Simulation summary

## rhombohedral Nb2SrBa2O8 (space group R-3m, no. 166)
DFT (r2SCAN) results
theoretical smallest direct gap: 5.181 eV

## cubic AlCuNiZr (space group F-43m, no. 216), under biaxial strain of +1.5% in the (001) plane, other dimensions fixed
hybrid DFT (HSE06) results
remark: without LO-TO splitting
highest zone-center phonon frequency: 267 cm-1

## monoclinic AlCuY (space group C2/m, no. 12)
DFT-PBEsol results
lowest optical phonon at the zone centre (negative if imaginary): 104.9 cm⁻¹
electron-phonon coupling constant λ: 0.467
electrons' mean free path at 300 K: 4.365 nm

## monoclinic Hg2SnMgS4 (space group Cm, no. 8)
hybrid DFT (HSE06) results
volume: 24.3 Å³/atom

## cubic ordered Sr0.75Ca0.25O (space group Pm-3m, no. 221)
r2SCAN+D4 results
static dielectric constant: 36.3

## monoclinic In2AlGaSb4 (space group Cm, no. 8)
hybrid DFT (HSE06) results
volume: 32.0 Å³/atom

## tetragonal AlTa2 (space group I4/mmm, no. 139)
hybrid DFT (HSE06) results
density of states within about 0.2 eV of the Fermi level: 0.715 states/eV per atom
mean Fermi velocity: 4.027 10⁵ m/s

## tetragonal HgRbF (space group P4/nmm, no. 129)
PBEsol+D3 results
remark: doubtful: it relaxed to a cell whose proportions differ from the given one's by over 8%
elastic constant C13: 18.07 GPa
elastic constant C33: 75.26 GPa
elastic constant C44: 11.30 GPa
Poisson's ratio (Hill average): 0.301
longitudinal speed of sound in a polycrystal: 2.889 km/s
transverse speed of sound in a polycrystal: 1.542 km/s

## trigonal InSrP (space group P3m1, no. 156)
DFT-PBEsol results
lowest optical phonon at the zone centre (negative if imaginary): 106.4 cm⁻¹

## monoclinic MgLiRbO2 (space group C2/m, no. 12)
hybrid DFT (HSE06) results
mean distance from the Rb site to its 18 nearest neighbours: 3.230 Å

## orthorhombic LaGeN2F (space group Cmcm, no. 63), uniaxial strain ε = -1.6% along [100]
DFT-PBEsol results
lowest optical phonon at the zone centre (negative if imaginary): -34.36 cm⁻¹

## monoclinic Al2GaInSb4 (space group C2/m, no. 12)
optB88-vdW results
remark: doubtful: it includes the strain energy of another functional's geometry
formation energy: 0.02 eV/atom

## cubic AlCdIrTi (space group F-43m, no. 216)
hybrid DFT (HSE06) results
theoretical smallest direct gap: 1.444 eV

## AlN (space group F-43m), +4.5% uniaxial strain along [001]
evGW@r2SCAN results
theoretical smallest direct gap: 6.481 eV
measured: AlN (F-43m): smallest direct gap 5.93 eV (film, spectroscopic ellipsometry)

## tetragonal KCsS (space group P42/mmc, no. 131)
GAM results
elastic constant C13: 8.66 GPa
elastic constant C33: 28.58 GPa
elastic constant C44: 2.24 GPa
Poisson's ratio (Hill average): 0.360
longitudinal speed of sound in a polycrystal: 2.825 km/s
transverse speed of sound in a polycrystal: 1.322 km/s

## rhombohedral thallium(I) hexafluorophosphate (space group R-3, no. 148)
DFT-PBEsol results
remark: without LO-TO splitting
highest zone-center phonon frequency: 780 cm-1

## monoclinic Sn3Zn2LiTi6 (space group C2/m, no. 12)
SG4 results
density of states within about 0.4 eV of the Fermi level: 0.891 states/eV per atom
energy of mixing from Ti2ZnSn and Ti2LiSn in the P4/mmm structure: -5.162 meV/atom

## rhombohedral Pd2AuLa (space group R3m, no. 160)
DFT (r2SCAN) results
volume: 21.6 Å³/atom

## HgMn3SeTe3 (space group P3m1)
PET-OMat-S (machine-learned potential) results
remark: not the ground state
shear modulus (Hill average): 11.32 GPa
Young's modulus (Hill average): 30.75 GPa
elastic constant C11: 51.19 GPa
elastic constant C12: 29.84 GPa
elastic constant C13: 27.27 GPa
elastic constant C33: 53.25 GPa

## Rh3Al (space group I4/mmm)
DFT-PBEsol results
volume: 13.5 Å³/atom

## trigonal Sn2SSe2Te (space group P3m1, no. 156)
r2SCAN+rVV10 results
lowest optical phonon at the zone centre (negative if imaginary): 22.16 cm⁻¹

## cubic InMgSrBa (space group F-43m, no. 216)
PET-OMat-S (machine-learned potential) results
volume: 37.2 Å³/atom

## monoclinic Sn3S4Se2 (space group Cm, no. 8)
PET-OMAD-S+D3(BJ) (machine-learned potential) results
volume: 21.9 Å³/atom

## rhombohedral cesium hexafluoroiodate(V) (space group R-3, no. 148), under biaxial strain of +2% in the (10-10) plane, other dimensions fixed
HISS results
theoretical band gap: 5.81 eV

## triclinic Ir2Co2Sb4TeSe3 (space group P1, no. 1)
SOGGA results
volume: 18.8 Å³/atom

## monoclinic MoHf2 (space group C2/m, no. 12)
DFT-PBEsol results
remark: doubtful: it relaxed to a cell whose proportions differ from the given one's by over 8%
resistivity times mean free path, ρλ (in the basal plane): 6.113 10⁻¹⁶ Ω m²
resistivity times mean free path, ρλ (along c): 10.11 10⁻¹⁶ Ω m²

## orthorhombic HfCdZnO4 (space group Amm2, no. 38)
r2SCAN+D3(BJ)-ATM results
theoretical band gap: 2.22 eV

## YNiZnSi2 (space group I-4m2)
hybrid DFT (HSE06) results
elastic constant C33: 232.4 GPa
elastic constant C44: 97.39 GPa
Poisson's ratio (Hill average): 0.232
longitudinal speed of sound in a polycrystal: 6.356 km/s
transverse speed of sound in a polycrystal: 3.756 km/s
elastic Debye temperature: 494.7 K

## Ag2CdTiS2Se2 (space group Fmm2)
hybrid DFT (HSE06) results
theoretical band gap: 1.46 eV

## ceria (cerium(IV) oxide) (space group Fm-3m, no. 225), +0.5% isotropic strain within the (111) plane
PBEsol+D3(BJ) results
theoretical smallest direct gap: 2.090 eV
measured: unstrained CeO2 (fluorite, Fm-3m): smallest direct gap 3.37 eV (powder, diffuse reflectance)

## PbZn3Se2Te2 (space group Cm)
PET-OMAD-S (machine-learned potential) results
formation energy: -0.40 eV/atom

## orthorhombic ordered Mg0.75Cd0.25O (space group Pmmm, no. 47), uniaxial strain ε = +1.5% along [100]
r2SCAN+D3(BJ) results
volume: 10.3 Å³/atom